Simulation summary

| Formula | Space group | Theory | Remark | Formation energy per atom [eV atom⁻¹] | experiment |
|---|---|---|---|---|---|
| hexagonal Pd3Ga | P6_3/mmc | HSE | - | -0.61 | - |
| tetragonal AuSn4 | I4_1/a | MACE-MPA-0 (machine-learned potential) | - | -0.06 | AuSn4 (Aea2): formation enthalpy -39.5 kJ/mol (solution calorimetry) |
| Hf4Ni3P8 | P-4m2 | r²SCAN-L | doubtful: it includes the strain energy of another functional's geometry | -0.89 | - |
| trigonal sodium fluorotitanate | P-31m | PET-MAD-S 1.6 (machine-learned potential) | - | -3.48 | - |
| monoclinic SrCuCrS3 | P2_1/m | r²SCAN | - | -1.33 | - |
| tetragonal HfMo2Ga2 | P4/mbm | r²SCAN | - | -0.29 | - |
| orthorhombic ordered Ta2Se0.5S0.5 | Imma | mBEEF | doubtful: it includes the strain energy of another functional's geometry | -0.46 | - |
| NaNb3O8 | Ibam | GGA-PBEsol | - | -2.66 | - |
| rhombohedral YGa3 | R-3m | r²SCAN | - | -0.58 | - |
| orthorhombic Sr2HfS4 | Pbam | rev-vdW-DF2 | doubtful: it includes the strain energy of another functional's geometry | -2.13 | - |
| rhombohedral RhCo2NiAl4 | R-3m | PET-OMat-S (machine-learned potential) | - | -0.70 | - |
| tetragonal Ca3PbCu4As4F4 | I4mm | r²SCAN | - | -1.68 | - |
| monoclinic Ni2PdSi4 | Cm | GGA-PBEsol | - | -0.42 | - |
| orthorhombic ordered CaAl3.5Ga0.5 | C222 | HSE | doubtful: it includes the strain energy of another functional's geometry | -0.22 | - |
| tetragonal Y2O2BrI | P4mm | r²SCAN+D3(BJ) | - | -3.27 | - |
| BeZn4Te5 | I-4 | OFR2 | doubtful: it includes the strain energy of another functional's geometry | -0.47 | - |
| orthorhombic Sc3Hf2ZrIr6 | Cmmm | PET-OMat-S (machine-learned potential) | - | -0.97 | - |
| InAlSb2 | P-4m2 | HSE | - | -0.24 | - |
| monoclinic Ti2ZrMoSe8 | C2/m | HSE | doubtful: it includes the strain energy of another functional's geometry | -1.11 | - |
| K5AuI4 | I4/mmm | SevenNet-l3i5+D3(BJ) (machine-learned potential) | - | -1.43 | - |
| triclinic TiPtSeSTe2 | P1 | TM | doubtful: it includes the strain energy of another functional's geometry | -0.72 | - |
| orthorhombic Ca2SnS3O | Pmc2_1 | MACE-MPA-0 (machine-learned potential) | - | -1.52 | - |
| tetragonal IrRhGa8Al2 | I422 | OFR2 | - | -0.34 | - |
| tetragonal Bi2Sb4O8BrCl | I4/mmm | r²SCAN | - | -1.33 | - |
| hexagonal TiNbGe | P-62m | GGA-PBEsol | - | -0.63 | - |
| rhombohedral Ti4BiSb3 | R3 | MS2 | doubtful: it includes the strain energy of another functional's geometry | -0.49 | - |
| orthorhombic WPd4Au | Pmmm | r²SCAN | - | -0.09 | - |
| tetragonal La2SbO2 | I4/mmm | LDA | doubtful: it includes the strain energy of another functional's geometry | -2.84 | - |
| tetragonal Ti5Fe4Ga | P4/mmm | r²SCAN-L | doubtful: it includes the strain energy of another functional's geometry | -0.35 | - |
| cubic CaLaInGa | F-43m | vdW-DF | doubtful: it includes the strain energy of another functional's geometry | -0.51 | - |
| monoclinic SrCaYO3 | C2/m | GGA-PBEsol | - | -2.91 | - |
| LaAgMo2O8 | I-4 | GGA-PBEsol | - | -2.18 | - |